K4Nb2S11 (Pca21) by MS2 → lattice constant a 13.335 Å, lattice constant b 7.489 Å, lattice constant c 18.149 Å; vs measured: a = 13.107, b = 7.471, c = 17.966 Å (293 K, diffraction, on the paper's own axes)
tetragonal Cu1 La1 O1 S1 (P4/nmm, No. 129) by revPBE+D3 → computed band gap 1.64 eV; vs measured: band gap 3.1 eV (ZrCuSiAs type)
skutterudite CoAs₃ (Im3̄, No. 204) by revTPSS → energy of formation -0.32 eV/atom
monoclinic Ge1 In2 Li2 S6 (Cc, No. 9) by r²SCAN+rVV10 → lattice constant a 12.209 Å, lattice constant b 7.078 Å, lattice constant c 12.166 Å, cell angle β 110.27 degrees; vs measured: a = 12.165, b = 7.084, c = 12.131 Å (single crystal, 296 K, single-crystal diffraction, on the paper's own axes)
orthorhombic IrSi by PBEsol → computed band gap 0.00 eV
CsCl-type TmCd (Pm3̄m, No. 221) by MS2 → elastic constant C33 88.3 GPa, elastic constant C44 51.8 GPa, elastic constant C66 51.8 GPa
rocksalt NaH by HSE06 → computed least direct gap 5.80 eV
LiNO3 (R-3c) by r²SCAN+D4 → computed band gap 3.67 eV
Ni3Ti-type TiPd₃ by optB86b-vdW → energy of formation -0.67 eV/atom; vs measured: formation enthalpy -260 kJ/mol (powder, direct synthesis calorimetry)
cubic In3 Yb1 (Pm3̄m, No. 221) by HSE06 → volume 25.7 Å³/atom; vs measured: volume 24.60 Å³/atom (diffraction)
honeycomb Li₂IrO₃ by r²SCAN0 → computed band gap 2.74 eV; vs measured: band gap 0.34 eV (optical conductivity onset)
tetragonal Au1 Hf1 (P4/nmm, No. 129) by vdW-DF2 → volume 21.2 Å³/atom
Pb7Bi4Se13 (C2/m), on the r2SCAN+rVV10 structure by G₀W₀@PBE → computed band gap 0.85 eV; vs measured: band gap 0.29 eV (monoclinic)
1T-ZrSe₂ by optB88-vdW → lattice constant a 3.793 Å, lattice constant c 6.204 Å; vs measured: a = 3.77 Å (CdI2 type)
rocksalt PbTe by PBE+D3 → elastic constant C33 124 GPa, elastic constant C44 14.1 GPa, elastic constant C66 14.1 GPa; vs measured: C44 13.43 GPa (altaite, 298 K)
cubic BP by RPBE → elastic constant C33 330 GPa, elastic constant C44 180 GPa, elastic constant C66 180 GPa; vs measured: C44 160 GPa (293 K)
Fe2B2O5 (P-1) by r²SCAN0 → lattice constant a 3.244 Å, lattice constant b 6.103 Å, lattice constant c 9.326 Å, cell angle α 104.23 degrees, cell angle β 90.63 degrees, cell angle γ 91.77 degrees; vs measured: a = 3.231, b = 6.157, c = 9.355 Å (single crystal, single-crystal diffraction, on the paper's own axes)
hexagonal VSi₂ by PET-OMATPES (a learned potential that was trained on r²SCAN), at its own relaxed structure and not DFT's → volume 12.5 Å³/atom; vs measured: volume 12.82 Å³/atom (diffraction)
tetragonal Rh2 Sn1 V1 (I4/mmm, No. 139) by SCAN → spin moment of V 1.65 μB
La2S3 (Pnma) by PBE0 → computed band gap 2.43 eV; vs measured: La2S3 (phase not stated): band gap 2.8 eV
rhombohedral Ca2 N1 (R3̄m, No. 166) by LDA → bulk modulus 39 GPa; vs measured: bulk modulus 45 GPa (synchrotron powder XRD in a diamond-anvil cell at room temperature)
α-NaSbS₂, structure relaxed at the r²SCAN level by B3LYP → computed least direct gap 2.07 eV; vs measured: NaSbS2 (alloy, Fm-3m): smallest direct gap 2.0 eV (film, optical absorption)
tetragonal Mn1 Sn2 (I4/mcm, No. 140) by PET-OMATPES (a learned potential that was trained on r²SCAN), at its own relaxed structure and not DFT's → volume 21.3 Å³/atom; vs measured: volume 20.13 Å³/atom (diffraction)
trigonal Ba5 O15 Ta4 (P3̄m1, No. 164) by vdW-DF-cx → energy of formation -3.19 eV/atom
cubic Cu2 In1 Mn1 (Fm3̄m, No. 225) by r²SCAN+D3 → lattice constant a 6.129 Å; vs measured: a = 6.217 Å (diffraction)
rock-salt SnTe (Fm-3m) by PET-OMat, harmonic, on a structure that the potential relaxed and DFT didn't (remark: negative for an imaginary frequency, so the structure is unstable in this method; without LO-TO splitting) → top optical phonon -28 cm-1; vs measured: zone-centre TO phonon 3.2 meV (rock salt, 4 K)
hexagonal Ge3 Sc5 (P6₃/mcm, No. 193) by PET-MAD (a learned potential that was trained on r²SCAN), at its own relaxed structure and not DFT's → volume 20.0 Å³/atom
rocksalt SrSe (Fm3̄m, No. 225) by r²SCAN0 → energy of formation -2.47 eV/atom; vs measured: formation enthalpy -385.8 kJ/mol (298 K)
rocksalt NaBr (Fm3̄m, No. 225) by BEEF-vdW → elastic constant C33 40.0 GPa, elastic constant C44 10.2 GPa, elastic constant C66 10.2 GPa; vs measured: C44 9.7 GPa (rock-salt, single crystal, 293 K)
anatase TiO2 (I41/amd) by vdW-DF2 → lattice constant a 3.845 Å, lattice constant c 9.837 Å; vs measured: a = 3.76, c = 9.45 Å (C5 (anatase) type)
Ba2B10O17 (P-1) by PBE0 (remark: it relaxed far from the starting structure) → lattice constant a 6.744 Å, lattice constant b 10.042 Å, lattice constant c 10.186 Å, cell angle α 75.33 degrees, cell angle β 82.53 degrees, cell angle γ 72.33 degrees
YVO4 (I41/amd) by r²SCAN0 → energy of formation -3.34 eV/atom